Calculated properties

With PBE+U, we obtain for Ba3WV2O9 (P63/mmc) a net magnetization of 0.00 μB/atom.
With DFT (r2SCAN), we obtain for CrVO4-type InVO4 a net magnetization of 0.00 μB/atom.
With DFT-PBEsol, we obtain for antiperovskite Co3GaN a net magnetization of 0.47 μB/atom.
With DFT-PBEsol, we obtain for Fe2 Mn1 (C2/m) (uniaxially strained by -1.5% along [100]) (remark: doubtful) a net magnetization of 0.00 μB/atom.
With DFT-PBEsol, we obtain for FeAu7 (I4/mmm) (+2% uniaxial strain along [110], other dimensions held) a net magnetization of 0.00 μB/atom.
Calculations on TiVO4 (P21/c) (-1.5% biaxial strain in the (001) plane, other dimensions held) with TPSS yield a net magnetization of 0.17 μB/atom.
Calculations on B2 Fe1 (P6/mmm) (uniaxially strained by -2.4% along [0001]) with DFT-PBEsol yield a net magnetization of 0.16 μB/atom.
Calculations on Ba2 Fe1 Nb1 O6 (P4/mmm) (ferromagnetic configuration) with DFT-PBEsol yield a net magnetization of 0.41 μB/atom.
With DFT-PBE, we obtain for Mn17Ag3Sn3Sb3 (P31m) a net magnetization of 1.84 μB/atom.
Calculations on MnP-type FeAs (Pnma) (at 5 GPa) with DFT (LDA) yield a net magnetization of 0.00 μB/atom.
Calculations on Cr1 Cs4 Cu1 F8 (I4/mcm) with PBE+U yield a net magnetization of 0.34 μB/atom.
Calculations on a sheet of Cl2 Co1 (uniaxial strain ε_xx = +0.75%, x ∥ shortest lattice vector) with DFT-PBE yield a net magnetization of 1.00 μB/atom.
Calculations on MgMn2S4 (Fd-3m) (-4.5% uniaxial strain along [110], other dimensions held) with DFT (LDA) yield a net magnetization of 0.57 μB/atom.
With DFT (LDA), we obtain for MnFeAl2Sn2 (P-4m2) (-1.2% biaxial strain in the (001) plane) a net magnetization of 0.38 μB/atom.
With DFT-PBE, we obtain for Al1 Mn2 Sb1 Y2 (Amm2) a net magnetization of 0.89 μB/atom.
With WC, we obtain for TaMoCo6 (P4/mmm) (remark: doubtful) a net magnetization of 0.00 μB/atom.
Calculations on Cr1 Ir1 O6 Sr3 (R-3c) with PBE+U yield a net magnetization of 0.00 μB/atom.
Calculations on Fe2 Ni1 Pt1 (Pmmm) (using the Fe2PtPd cell parameters) with DFT (LDA) yield a net magnetization of 1.58 μB/atom.
With DFT-PBE, we obtain for Au6 Co2 Sn3 Sr3 (C2/m) a net magnetization of 0.18 μB/atom.
Calculations on Cu1 F6 Mn1 Rb1 (P-1) with DFT (r2SCAN) yield a net magnetization of 0.00 μB/atom.
With DFT-PBE, we obtain for Fe1 Pt1 Sr1 (Imma) a net magnetization of 0.87 μB/atom.
With hybrid DFT (HSE06), we obtain for Cr2 Te3 (R-3) (uniaxially strained by +3.6% along [0001]) a net magnetization of 0.02 μB/atom. As measured, unstrained Cr2 Te3 (P-31c) has a net moment of 0.8 μB/atom (from magnetisation measurements).
Calculations on Co1 Mn1 Pd3 Pt3 (Pmm2) (using the MnCoPd3Fe3 cell parameters) with DFT-PBEsol yield a net magnetization of 0.90 μB/atom.
Calculations on Cd1 Co1 O3 (P4/mmm) (at 8 GPa) with DFT-PBEsol yield a net magnetization of 0.47 μB/atom.
With DFT-PBE, we obtain for FeNiB2 (Amm2) a net magnetization of 0.30 μB/atom.
With DFT-PBEsol, we obtain for Co1 Hf1 Ni1 Si2 (F222) (chemically ordered, I-4m2) a net magnetization of 0.03 μB/atom.
Calculations on Ag2 Co1 Ni1 (Pmm2) (at 12 GPa) with SCAN yield a net magnetization of 0.61 μB/atom.
With DFT-PBEsol, we obtain for Li1 S1 Se1 V1 (Cm) a net magnetization of 0.00 μB/atom.
Calculations on Cr1 Hf2 N5 Ti2 (I4mm) with DFT (r2SCAN) yield a net magnetization of 0.04 μB/atom.
With DFT-PBEsol, we obtain for Co1 Fe2 Mn1 Ni12 (R-3m) a net magnetization of 1.13 μB/atom.
With DFT (r2SCAN), we obtain for N3 Nb2 V1 (Immm) (at 4.5 GPa) a net magnetization of 0.27 μB/atom.
Calculations on Ge2 Sb1 Te5 V1 (P3m1) (under biaxial strain of -2.25% in the (0001) plane) with rev-vdW-DF2 yield a net magnetization of 0.23 μB/atom.